r2SCAN predicts that neutral Cu at an interstitial site in SnSi₄C₅ (space group Cm) (30-site supercell, all Δμ = 0 relative to the elemental phases) (remark: doubtful: it includes the strain energy of another functional's geometry) has a formation energy of 5.3 eV.
PBE+D3 gives a freestanding sheet of magnesium tin iodide (MgSnI₆) an EA of 5.4 eV.
r2SCAN predicts that a neutral Se vacancy (site 2 of 2) in Pt₃Se₂Te₄ (space group Cm) (cell size N_atoms = 27) has a mean density of states in a window of roughly ±0.4 eV centred on EF of 0.303 states/eV per atom.
PBE+D3 predicts that a neutral Te vacancy in hexagonal cadmium telluride (tellurium-rich, 36 atoms/cell) (remark: doubtful) has a formation energy of 2.8 eV.
PBEsol gives a neutral Pd antisite on the Ru site in Pd-Ru compound Pd₃Ru (space group P6₃/mmc) (ruthenium-rich, 24 atoms/cell) a formation energy of -1.3 eV.
PET-MAD-S 1.6 (machine-learned potential) gives tin germanide (SnGe) (space group P6₃mc) an elastic stiffness coefficient c44 of 23.17 GPa, a Hill-averaged Poisson ratio of 0.272, an isotropic aggregate VP of 3.996 km s⁻¹, an isotropic aggregate VS of 2.236 km s⁻¹ and an elastic Debye temperature θD of 241.0 K.
PBE+D3 predicts that the (100) face of Sr-Al compound SrAl₄ (space group I4/mmm) (slab thickness = 4.4 Å) (remark: doubtful) has a mean density of states in a window of roughly ±0.2 eV centred on EF of 0.604 states/eV per atom.
r2SCAN predicts that the (001) rutile chromium dioxide surface (space group P4₂/mnm) (slab thickness = 5.8 Å) (remark: doubtful: it includes the strain energy of another functional's geometry) has a specific surface energy of 1.4 J m-2.
PBE gives NaCl-type sodium bromide a Hill-averaged shear modulus GH of 11.59 GPa, a polycrystalline Young's modulus (Hill) of 29.03 GPa, an elastic stiffness coefficient c11 of 39.56 GPa, an elastic stiffness coefficient c12 of 9.51 GPa, an elastic stiffness coefficient c44 of 9.73 GPa and a maximum zone-centre vibrational frequency of the computational cell of 136.6 cm-1. As measured, NaBr (Fm-3m) has a shear modulus of 11.71 GPa (rock salt, 300 K, Hill average of single-crystal elastic constants, ultrasonic pulse), a Young's modulus of 30 GPa (polycrystal, 298 K), a C11 of 40.1 GPa (295 K), a C12 of 10.13 GPa (single crystal, 298 K) and a C44 of 10.15 GPa (single crystal, 298 K).
PBE predicts that a neutral Ca antisite on the Pt site in post-perovskite CaPtO₃ (cell size N_atoms = 30) has a mean radial displacement of the defect's first coordination shell (positive outward) of 0.177 Å and a maximum change in position of a host atom of 0.202 Å.
SevenNet-l3i5 (machine-learned potential) predicts that hafnium titanium carbide (Hf₂TiC₃) (space group P2/m) has a Hill-averaged shear modulus GH of 177.9 GPa and a polycrystalline Young's modulus (Hill) of 426.4 GPa.
PBE predicts that the (11-20) manganese bismuth surface (space group P6₃/mmc) (slab thickness = 8.6 Å) has an E_vac − EF of 4.2 eV.
SevenNet-l3i5 (machine-learned potential) gives the Pt-Pd-Au compound Pt₁₂PdAu₂ (space group C2/m) a Hill-averaged shear modulus GH of 51.51 GPa, a polycrystalline Young's modulus (Hill) of 143.7 GPa, a maximum zone-centre vibrational frequency of the computational cell of 168.1 cm-1 and a mixing enthalpy with respect to R-3m Pt₄Pd and R-3m Pt₄Au of -8.439 meV per atom.
PBE gives the (010) tantalum pentoxide surface (space group Pmmn) (slab thickness = 19.5 Å) an EA of 4.3 eV. When Ta2O5 (phase not stated) is measured, the electron affinity is 3.3 eV.
PBE+D3(BJ) predicts that a freestanding sheet of CaH₄CdO₄ (space group P2/m) (number of layers: 1) has a cleaving energy of 0.5 J m-2.
PBEsol predicts that Mg₄TiSiO₈ (space group P3m1) has an a-axis length of 5.976 Å and a length of lattice vector c of 4.926 Å.
PET-OMat-S (machine-learned potential) gives barium gallium arsenide (BaGa₂As₂) (space group P2₁/c) an average volume per atom of 27 Å^3/atom. In the lab, it shows a volume of 25.62 Å³/atom (200 K, diffraction).
r2SCAN gives a neutral Ti vacancy (site 1 of 3) in titanium molybdenum carbide (Ti₄Mo₄C₅) (space group Cm) (26-site supercell, all Δμ = 0 relative to the elemental phases) (remark: doubtful: it includes the strain energy of another functional's geometry) a formation energy of 4.8 eV.
WC predicts that Pt₃ZnS₅O (space group Amm2) (remark: doubtful: it includes the strain energy of another functional's geometry) has a mixing enthalpy with respect to Cmmm Pt₃ZnO₆ and Cmmm Pt₃ZnS₆ of 47.42 meV per atom.
PBE gives the (10-11) cobalt aluminide surface (space group R-3m) (slab thickness = 7.0 Å) (remark: doubtful) a spin polarization near EF of -28.23 %.
PBEsol gives the Co-Pd-Ag-Sn compound Co₂Pd₂Ag₅Sn₃ (space group P3m1) a computed band gap of 0.0 eV.
MACE-MPA-0+D3(BJ) (machine-learned potential) predicts that a neutral O vacancy in disilicon dinitride oxide (space group Cmc2₁) (30-site supercell, all Δμ = 0 relative to the elemental phases) has a formation energy of 6.1 eV.
r2SCAN+SOC predicts that a neutral Sb vacancy (site 1 of 2) in AuAlSb₄O₁₂ (space group P2/m) (cell size N_atoms = 36) has a mean density of states in a window of roughly ±0.4 eV centred on EF of 0.158 states/eV per atom.
HSE03 gives a freestanding sheet of GeSb₂SeTe₃ (space group R3m) (number of layers: 1) a computed band gap of 0.3 eV.